Benchmark for LaPtBN (P4/nmm)

### Band gap
| source | value | notes |
|---|---|---|
| DFT-PBE | 0.00 eV | calculated |
| DFT-r2SCAN | 0.00 eV | calculated |
| r²SCAN+SOC | 0.00 eV | calculated |
| rMS-RPBEl | 0.00 eV | calculated |
| DFT-PBEsol | 0.00 eV | calculated |
| DFT-HSE06 | 0.00 eV | calculated |
| optPBE-vdW | 0.00 eV | calculated |
| DFT (LDA) | 0.00 eV | calculated |
| r²SCAN+rVV10 | 0.00 eV | calculated |
| lab | 0 eV | a metal, no gap |

### Lattice constant c
| source | value | notes |
|---|---|---|
| DFT-r2SCAN | 7.864 Å | calculated |
| lab | 7.865 Å | - |

### Lattice constant a
| source | value | notes |
|---|---|---|
| DFT-r2SCAN | 3.838 Å | calculated |
| lab | 3.824 Å | - |